We ran DFT-r2SCAN on the (010) surface of Zn3W2TeO12 (P2/c) and found that its surface energy is 0.56 J m-2.
When Sc$_3$Ta$_3$Os$_8$Sn$_2$ (Pm$\bar{3}$m) is calculated with r2SCAN+rVV10, the shear modulus μ is 138 GPa and the Young's modulus E is 350 GPa.
We ran r2SCAN+rVV10 on Li$_3$TlTiSe$_4$(001) (Pnma) and found that its surface energy is 0.36 J m-2.
When VReSi4 (C2/m) is calculated with DFT-r2SCAN, the net spin moment is 0.00 Bohr magnetons per atom.
We ran DFT-r2SCAN on NaHg$_2$AlO$_4$ (P2/c) and found that its ΔH$_f$ is -1.55 eV/atom.
We ran DFT-HSE06 on MgGaI3 (Pnma) and found that its calculated band gap is 3.35 eV.
We ran optB86b-vdW on TeF6 (R-3) and found that its ΔH$_f$ is -2.08 eV/atom.
When NaRh$_3$O$_6$ (C2/m) is calculated with DFT-r2SCAN (remark: the magnetic order is undecided), the net spin moment is 0.08 Bohr magnetons per atom.
When Ac$_2$Pd$_6$Si(20$\bar{2}$5) (R$\bar{3}$m) is calculated with DFT-r2SCAN, the workfunction is 3.77 eV.
When W$_3$CoGa$_2$C(110) (Fd$\bar{3}$m) (spin-paired calculation) is calculated with DFT-PBEsol, the surface energy is 2.55 J m-2.
When α-calcium nitride is calculated with DFT-r2SCAN, the elongation of the Wulff shape is 1, the Wulff shape flatness is 1, the relative area of the most exposed facet family in the Wulff construction is 100 %, the average surface energy of the equilibrium crystal shape is 0.78 J m-2 and the energy of formation for a particle 5 nanometres in size is -0.825 eV/atom.
When BaCr$_{10}$O$_{15}$ (Cmce) is calculated with r2SCAN+U, the mean atomic volume is 10.6 Å3/atom. In the lab, BaCr10O15 (Cmce) shows a volume of 10.51 Å³/atom (diffraction).
When MgNiO$_2$ (I4$_1$/amd) is calculated with DFT-HSE06, the calculated band gap is 5.01 eV.
When ordered AcTe$_{0.5}$Se$_{0.5}$ (R$\bar{3}$m) is calculated with r2SCAN+rVV10, the net spin moment is 0.00 Bohr magnetons per atom.
When Ba$_7$Al$_2$Se$_9$ (P312) is calculated with r2SCAN+rVV10, the net spin moment is 0.00 Bohr magnetons per atom.
When YMn2Si2 (I4/mmm) is calculated with DFT-r2SCAN, the mean E$_{vac}$ for a set of vacancies is 2.43 eV.